compound & space group & system & theory & remark & magnetic moment [μB per atom] & experimental value \\
\hline
Sr2Mn2O5 & Pbam & - & r2SCAN & - & 0.89 & - \\
VCo2Ge (vanadium cobalt germanide) & Fm-3m & - & LDA & - & 0.56 & - \\
Rb3LiMnO4 & C2/c & - & r2SCAN & - & 0.33 & - \\
Li12Mn4O11S & Amm2 & +3% equibiaxial strain in (010), other strain components zero & PBEsol & not the ground state & 0.56 & - \\
MnPdPtNi intermetallic & Pmmm & at 16 GPa & LAK & - & 1.32 & - \\
ErPt2Si2 & I4/mmm & - & PBEsol & - & 0.50 & - \\
LiNiO2 (lithium nickel oxide) & C2/m & - & PBEsol & - & 0.25 & - \\
Co & Fm-3m & - & RPBE & - & 1.71 & saturation moment per atom 1.7 μB (fcc, bulk phase value) \\
NaMnF4 (sodium manganese fluoride) & P2_1/c & FM ordering & r2SCAN & - & 0.67 & - \\
FePt intermetallic & Pm-3m & lattice parameters set to FeCo values & r2SCAN & - & 1.68 & unstrained FePt (P4/mmm): saturation moment per atom 1.7 μB (magnetization) \\
LaFeNi4 intermetallic & P-6m2 & biaxial ε∥ = -1.2%, (11-20) plane & PBEsol & - & 0.62 & - \\
AuCo4In3 intermetallic & P-6m2 & - & r2SCAN & - & 0.96 & - \\